First-principles data

When Al₄SrBaTe₄Se₄ (C222) is calculated with r2SCANh, the theoretical bandgap is 3.02 eV. We ran hybrid DFT (HSE06) on PbMg4S3Se2 (I4mm) and found that its theoretical bandgap is 1.63 eV. When InGaSSe (Pmn21) (-1% biaxial strain in the (001) plane) is calculated with DFT (r2SCAN), the distance from sulfur to the furthest atom in its first coordination sphere is 2.556 Å and the ε⊥ (normal to the (001) plane) is 0.348 %. We ran hybrid DFT (HSE06) on Zn₂CuP₂O₈ (P-1) (-1.2% biaxial strain in the (100) plane) and found that its distance from oxygen to the furthest atom in its first coordination sphere is 1.553 Å and its ε⊥ (normal to the (100) plane) is 0.786 %. When Pt₃SnTe₈ (P2/m) (-1.5% biaxial strain in the (010) plane) is calculated with DFT (PBEsol) (remark: doubtful: it relaxed to a cell whose proportions differ from the given one's by over 8%), the average DOS within approximately ±0.4 eV of the Fermi level is 0.381 states/eV per atom, the strain energy is 4.280 meV atom⁻¹ and the mean in-plane stress (negative in compression) is -1.833 GPa. We ran PET-OMat-S (machine-learned potential) on LaMnSb2 (P4/nmm) and found that its softest optical mode frequency at q = 0 (negative if unstable) is 57.07 cm^-1. When MoO₃ (P6/mmm) is calculated with r2SCAN+SOC, the theoretical bandgap is 0.00 eV. As measured, MoO3 (orthorhombic layered, Pnma) has a band gap of 3.0 eV. We ran HSE06+D3 on C₇H₃ClN₂O₂ (P-1) (+1.6% uniaxial strain along [010], other dimensions held) and found that its theoretical Eg^dir is 3.948 eV. When PtPdFe₄B₄ (P4/m) (spins alternating (001) planes) is calculated with PBEsol+SOC, the average DOS within approximately ±0.4 eV of the Fermi level is 0.881 states/eV per atom, the maximum local spin moment is 1.853 Bohr magnetons, the magnitude of the largest atomic orbital magnetic moment is 0.014 Bohr magnetons and the energy difference E − E(FM start) is 55.13 meV per Fe atom. We ran DFT (PBEsol) on HfTa2AlC4 (P1) and found that its average volume per atom is 11.0 Å³ per atom. When matlockite-type BaFBr (P4/nmm) is calculated with DFT-LDA, the theoretical bandgap is 4.56 eV. Measurements on it find a band gap of 8.3 eV (excitation spectrum threshold). We ran MACE-MPA-0+D3(BJ) (machine-learned potential) on AlGa₃N₃P (Ima2) and found that its ΔHf is -0.54 eV/atom.